{"compound": "cubic Bi1 Cs1 Na2", "space_group": "Fm-3m", "method": "DFT-HSE06", "calculated electronic band gap [eV]": 0.51}
{"compound": "Y2ZnIn", "space_group": "P4/mmm", "system": "-1.2% uniaxial strain along [001]", "method": "DFT-HSE06", "calculated electronic band gap [eV]": 0.00}
{"compound": "tetragonal Cs1 H2 I4 K1", "space_group": "I422", "method": "r2SCANh", "calculated electronic band gap [eV]": 4.80}
{"compound": "rhombohedral Cl6 Na2 Pb1 Sr1", "space_group": "R3", "system": "[11-20]–[1-100] shear strain: +2.25%", "method": "DD-RSH-CAM+SOC", "calculated electronic band gap [eV]": 6.35}
{"compound": "hexagonal Mn3 Pt1", "space_group": "P63/mmc", "system": "at the lattice parameters of Mn3Pb", "method": "DFT-HSE06", "calculated electronic band gap [eV]": 0.00, "observed": "unstrained Mn3 Pt1 (cubic L1_2, Pm-3m): band gap = 0 eV (metallic, no gap)"}
{"compound": "monoclinic Cl2 Cs2 F4 Ti1", "space_group": "C2/m", "system": "+1.6% biaxial strain parallel to (001), zero out-of-plane strain", "method": "DSH", "calculated electronic band gap [eV]": 8.20}
{"compound": "vanadium aluminum carbide MAX phase", "space_group": "P63/mmc", "system": "(10-10) biaxial strain, ε = -0.5%", "method": "optPBE-vdW", "calculated electronic band gap [eV]": 0.00, "observed": "unstrained V2AlC (MAX phase, P63/mmc): band gap = 0 eV (a metal, no gap)"}
{"compound": "tetragonal Cs1 Rb1 Te1", "space_group": "P4/nmm", "method": "RS-DDH", "calculated electronic band gap [eV]": 2.96}
{"compound": "tetragonal As1 Ba1 Cs1", "space_group": "P4/nmm", "method": "DFT-HSE06", "calculated electronic band gap [eV]": 1.34}
{"compound": "CaAl2B2O7", "space_group": "R32", "system": "at 8 GPa", "method": "HSEsol", "calculated electronic band gap [eV]": 6.64}
{"compound": "NbO-type tungsten mononitride", "system": "(001) biaxial strain, ε = +2%", "method": "DFT-r2SCAN", "calculated electronic band gap [eV]": 0.00}
{"compound": "Y2Sc2GaN5", "space_group": "Immm", "system": "on the lattice of Y2Sc2InN5", "method": "DFT-HSE06", "calculated electronic band gap [eV]": 1.55}
{"compound": "orthorhombic Br1 H2 I3 Na2", "space_group": "Fmm2", "method": "DFT-HSE06", "calculated electronic band gap [eV]": 3.99}
{"compound": "β-beryllium oxide", "system": "(110) biaxial strain, ε = +4.5%", "method": "DFT-HSE06", "calculated electronic band gap [eV]": 8.25, "observed": "unstrained BeO (P63mc): band gap = 10.5 eV"}
{"compound": "monoclinic Al2 As2 Ga2 Se1 Sn1", "space_group": "C2", "method": "GW (G0W0@HSE06)", "calculated electronic band gap [eV]": 1.64}
{"compound": "CaPtSe6", "space_group": "P-1", "system": "on the lattice of BaPtSe6", "method": "DFT-r2SCAN", "calculated electronic band gap [eV]": 0.83}